DFT results

TaN (No. 189)
functional: GGA-PBEsol
lattice parameter a: 5.185 Å
lattice parameter c: 2.897 Å
mass density: 14.40 g/cm³
mean nearest-neighbour distance: 2.078 Å
shortest N–X distance (X in the first shell): 2.039 Å
d_max from N to its first coordination shell: 2.155 Å
measured: a = 5.185, c = 2.908 Å (ε, hexagonal, powder, Debye-Scherrer X-ray diffraction), density 14.1 g/cm³ (hexagonal, directly measured, not X-ray density)

ordered Ta0.25Nb0.75S2 (No. 10), +0.75% isotropic strain within the (001) plane
functional: GGA-PBEsol
lattice parameter a: 6.258 Å
unit-cell parameter b: 3.318 Å
lattice parameter c: 11.01 Å
mass density: 5.204 g/cm³
mean nearest-neighbour distance: 2.423 Å
shortest Nb–X distance (X in the first shell): 2.423 Å

CuGaAsBr (No. 24)
functional: GGA-PBE
lattice parameter a: 5.818 Å
unit-cell parameter b: 5.942 Å
lattice parameter c: 11.38 Å
mass density: 4.863 g/cm³
mean nearest-neighbour distance: 2.436 Å
shortest As–X distance (X in the first shell): 2.352 Å

K2CuAs (Cmcm), at 4.5 GPa
functional: GGA-PBE
lattice parameter a: 9.618 Å
unit-cell parameter b: 7.378 Å
lattice parameter c: 5.575 Å
mass density: 3.638 g/cm³
mean nearest-neighbour distance: 2.791 Å
shortest Cu–X distance (X in the first shell): 2.325 Å

C40 CrSi2 (P6222)
functional: GGA-PBEsol
lattice parameter a: 4.376 Å
lattice parameter c: 6.327 Å
mass density: 5.136 g/cm³
mean nearest-neighbour distance: 2.458 Å
measured: a = 4.431, c = 6.371 Å (hexagonal), density 4.99 g/cm³ (298 K, X-ray density)

In3P2Sb (I-4m2), at 1.5 GPa
functional: GGA-PBEsol
lattice parameter a: 4.276 Å
lattice parameter c: 18.09 Å
mass density: 5.304 g/cm³
mean nearest-neighbour distance: 2.587 Å
shortest P–X distance (X in the first shell): 2.555 Å
d_max from P to its first coordination shell: 2.556 Å

InAlAsSb (No. 160)
functional: GGA-PBE
lattice parameter a: 3.934 Å
lattice parameter c: 21.38 Å
mass density: 5.885 g/cm³
mean nearest-neighbour distance: 2.768 Å

Co2NiCu (No. 160)
functional: GGA-PBEsol
lattice parameter a: 2.459 Å
lattice parameter c: 24.25 Å
mass density: 9.415 g/cm³
mean nearest-neighbour distance: 2.427 Å

TaWS4 (No. 8)
functional: PBE+D3(BJ)
lattice parameter a: 12.04 Å
unit-cell parameter b: 3.227 Å
lattice parameter c: 11.21 Å
mass density: 7.610 g/cm³
mean nearest-neighbour distance: 2.427 Å
lattice angle β of the conventional cell: 99.03 degrees

NaLaZr2O6 (Imm2)
functional: GGA-PBE
lattice parameter a: 5.850 Å
unit-cell parameter b: 8.147 Å
lattice parameter c: 5.777 Å
mass density: 5.311 g/cm³
mean nearest-neighbour distance: 2.159 Å
shortest La–X distance (X in the first shell): 2.366 Å

LiCo2GaO4 (No. 12), under 16 GPa
functional: GGA-PBEsol
lattice parameter a: 10.65 Å
unit-cell parameter b: 2.816 Å
lattice parameter c: 4.791 Å
mass density: 6.688 g/cm³
mean nearest-neighbour distance: 1.952 Å
shortest Ga–X distance (X in the first shell): 2.000 Å

Rb5AgTe3 (No. 189), under 4 GPa
functional: r²SCAN
lattice parameter a: 9.251 Å
lattice parameter c: 4.481 Å
mass density: 4.590 g/cm³
mean nearest-neighbour distance: 3.139 Å
shortest Te–X distance (X in the first shell): 2.742 Å
d_max from Te to its first coordination shell: 2.742 Å

SrScSn2Si2 (No. 38), -1.5% isotropic strain within the (001) plane
functional: GGA-PBEsol
lattice parameter a: 6.278 Å
unit-cell parameter b: 4.145 Å
lattice parameter c: 10.32 Å
mass density: 5.268 g/cm³
mean nearest-neighbour distance: 2.860 Å
shortest Sn–X distance (X in the first shell): 2.814 Å

CoNi2Ge6 (I4/mmm), +0.5% biaxial strain in the (001) plane
functional: GGA-PBE
lattice parameter a: 4.070 Å
lattice parameter c: 17.06 Å
mass density: 7.194 g/cm³
mean nearest-neighbour distance: 2.471 Å
shortest Ni–X distance (X in the first shell): 2.479 Å
d_max from Ni to its first coordination shell: 2.503 Å

HgCo5O8 (No. 216)
functional: PBE+U
lattice parameter a: 8.339 Å

AgLiO (No. 123)
functional: GGA-PBE
lattice parameter a: 2.966 Å
lattice parameter c: 4.206 Å
mass density: 5.872 g/cm³
mean nearest-neighbour distance: 2.099 Å

Ti3VO8 (No. 8), -1% isotropic strain within the (001) plane
functional: GGA-PBE
lattice parameter a: 12.16 Å
unit-cell parameter b: 3.725 Å
lattice parameter c: 6.645 Å
mass density: 3.719 g/cm³
mean nearest-neighbour distance: 1.839 Å
shortest V–X distance (X in the first shell): 1.665 Å

W2MoO9 (No. 65)
functional: GGA-PBEsol
lattice parameter a: 7.393 Å
unit-cell parameter b: 12.77 Å
lattice parameter c: 3.796 Å
mass density: 5.629 g/cm³
mean nearest-neighbour distance: 1.898 Å
shortest W–X distance (X in the first shell): 1.898 Å

Ag2PdSn (Pm)
functional: r²SCAN
lattice parameter a: 5.176 Å
unit-cell parameter b: 4.726 Å
lattice parameter c: 5.817 Å
mass density: 10.29 g/cm³
mean nearest-neighbour distance: 2.829 Å
lattice angle β of the conventional cell: 90.91 degrees

Rb4TiSe4 (No. 215)
functional: GGA-PBEsol
lattice parameter a: 6.827 Å
mass density: 3.683 g/cm³
mean nearest-neighbour distance: 2.846 Å

IrNi3CuAl5 (No. 99)
functional: r²SCAN
lattice parameter a: 2.911 Å
lattice parameter c: 14.55 Å
mass density: 7.636 g/cm³
mean nearest-neighbour distance: 2.507 Å

NbMoSn2S8 (No. 25), +1.5% isotropic strain within the (010) plane
functional: PBE+D3(BJ)
lattice parameter a: 3.466 Å
unit-cell parameter b: 11.51 Å
lattice parameter c: 6.264 Å
mass density: 4.536 g/cm³
mean nearest-neighbour distance: 2.478 Å
shortest Nb–X distance (X in the first shell): 2.472 Å

chromite (FeCr2O4)
functional: GGA-PBEsol
lattice parameter a: 8.270 Å
mass density: 5.257 g/cm³
mean nearest-neighbour distance: 1.957 Å
shortest O–X distance (X in the first shell): 1.947 Å
d_max from O to its first coordination shell: 1.981 Å
measured: a = 8.36 Å (chromite, spinel, natural chromite at 0% Al2O3), density 5.1 g/cm³ (chromite, spinel, natural mineral, usually contains some Mg and Al)

SiO2 (No. 20), -1.5% isotropic strain within the (100) plane
functional: r²SCAN
lattice parameter a: 4.906 Å
unit-cell parameter b: 8.711 Å
lattice parameter c: 8.081 Å
mass density: 2.311 g/cm³
mean nearest-neighbour distance: 1.606 Å
shortest Si–X distance (X in the first shell): 1.599 Å
measured: SiO2 (C2221): a = 5.034, b = 8.755, c = 8.212 Å (diffraction, on the paper's own axes); unstrained SiO2 (α-tridymite, C2221): density 2.26 g/cm³